Simulation summary

compound; space group; system; experiment; functional; remark; result
SrH2; Fm-3m; -; SrH2 (Pnma): volume 14.93 Å³/atom (293 K, diffraction); r2SCAN; -; atomic volume 16.8 Å³ per atom
CuI7; P1; -; -; r2SCAN+rVV10; -; atomic volume 37.1 Å³ per atom
TaO2I; Cmcm; -; -; r2SCAN+rVV10; -; frequency of the lowest-lying optic mode at the zone centre 37 cm-1
CsNbMoO6; Cc; -; -; r2SCAN; -; "max. k_t² 35.8 %; maximum longitudinal piezoelectric strain coefficient 65.7 pC/N; maximum longitudinal piezoelectric constant e_33 3.72 C/m²; max. clamped-film piezoelectric constant e31,f 4.44 C/m²; g_33,max 114.5 mV m/N; maximum energy harvesting figure of merit e31,f²/ε 45.7 GPa"
NiCo2TeO6; R3; -; -; r2SCAN+U; -; calculated band-gap energy 1.86 eV
MoSi2As2; R3m; no spin; -; HSE06; -; "calculated lowest direct bandgap 0.88 eV; D_calc 5.20 g/cm³"
VCuBe4; P-3m1; -; -; LDA; -; E_form -0.15 eV per atom
Cs12Zr6AsF33; P1; -; -; r2SCAN, of the electrons alone, at long wavelengths; -; "refractive index (RI) 1.604; n_max − n_min 0.168"
Al2SiO5; Imm2; -; -; r2SCAN; without LO-TO splitting; highest phonon wavenumber at q = 0 (without LO–TO splitting) 1087 cm-1
BSeBr; Pnma; gap: HSE06, wavelength: 589, thickness: 500; -; an independent-particle absorption spectrum (r2SCAN, shifted to HSE06's gap); -; "calculated offset of the absorption edge above E_g 0.12 eV; difference in optical absorption threshold between polarizations 0.12 eV; abs. coeff. (589 nm) 0.00 per μm; theoretical maximum solar cell efficiency for a film 500 nm thick 3.5 %; Abbe number V_d 9.6"
CsAgMoS4; I-4; -; -; r2SCAN; -; high-frequency dielectric constant ε_∞ (r2SCAN) 5.18
MgSnTe2; P4/mmm; -; -; vdW-DF-cx; -; magnetic moment 0.00 μB/atom
Hf3Cl10; C2/m; -; -; r2SCAN+rVV10; -; "lowest optical phonon frequency 26 cm-1; top of the phonon spectrum at Γ with the LO–TO correction applied 377 cm-1"
Ag3PS4; I-42m; -; Ag3PS4 (Pmn21): volume 21.32 Å³/atom (diffraction); r2SCAN; -; atomic volume 21.7 Å³ per atom
In11Ta4F24; P-1; -; -; r2SCAN+rVV10; -; E_form -2.55 eV per atom
L21 ScAu2In; -; -; -; PBEsol with the coupling to phonons; -; electronic heat capacity coefficient γ_el 6.94 mJ/(mol K²)
Li3NH(NH2); Pm; -; -; r2SCAN+rVV10; -; E_form -0.57 eV per atom
ZnWO2Cl4; I-4m2; -; -; r2SCAN+D4; -; calculated band-gap energy 0.82 eV
ScNi2Si3; I4/mmm; -; -; r2SCAN; -; "volume-normalized absorption cross-section of a small spherical particle in water, averaged over λ = 700–1350 nm 6.7 μm² per μm³; volume-normalized absorption cross-section of a small spherical particle in water, averaged over λ = 400–700 nm 13.2 μm² per μm³"
Sm3Ga5SnO14; P3; -; -; r2SCAN; -; E_form -2.63 eV per atom
TcRu3Ge4; P21; -; -; r2SCAN; -; v_F (rms) 2.05 10⁵ m/s
LaGaH6; R-3; temperature: 300, bands: hse06, carriers: holes, doping: 19; -; r2SCAN's bands fitted to HSE06's (with spin-orbit coupling); -; band-gap energy of the bands employed, from HSE06 with spin-orbit coupling (SOC) 2.37 eV
KMgH3; Pm-3m; -; -; r2SCAN+rVV10; -; calculated band-gap energy 3.21 eV
BaGa3Ge; I4mm; -; -; r2SCAN, for the best-conducting or the mean polarisation; -; lowest plasmon energy for the most conductive or the average polarisation 12.38 eV
BaNi2Zn3In6; P6/mmm; -; -; PBEsol; -; "D_calc 7.75 g/cm³; total DOS at the Fermi energy 0.25 per eV per atom"
KNaO; P4/nmm; -; -; the Bethe-Salpeter equation (on r2SCAN's bands); -; "BSE binding energy of the lowest singlet exciton 0.650 eV; splitting between the lowest singlet and the lowest bright exciton 0.000 meV; energy of the first non-dark singlet exciton relative to the lowest singlet 0.000 meV; total oscillator strength of the lowest bright exciton 2.50 per nm³; polarization-maximized oscillator strength of the lowest bright excitonic transition 3.7 per nm³; energy of the lowest singlet exciton relative to the lowest triplet 111.3 meV"
CsScO2; I-42d; -; -; PBEsol; -; D_calc 4.33 g/cm³
SiICl; C2/m; -; -; r2SCAN; -; E_form -0.72 eV per atom
HgTa2S4; R-3m; -; -; r2SCAN; -; "D_calc 7.50 g/cm³; signed distance to the hull of all other phases (positive above) 20 meV atom⁻¹; atomization energy per atom 5.05 eV per atom; total DOS at the Fermi energy 0.65 per eV per atom"
PON; I212121; -; -; r2SCAN+rVV10; -; "D_calc 2.78 g/cm³; signed distance to the hull of all other phases (positive above) -57 meV atom⁻¹; atomization energy per atom 5.05 eV per atom"
CuAl4Sb3Te2; I-4m2; -; -; r2SCAN; -; "D_calc 4.59 g/cm³; signed distance to the hull of all other phases (positive above) 16 meV atom⁻¹; atomization energy per atom 3.37 eV per atom"
Zr2SiPS2; P-4m2; -; -; r2SCAN+rVV10; -; magnetic moment 0.00 μB/atom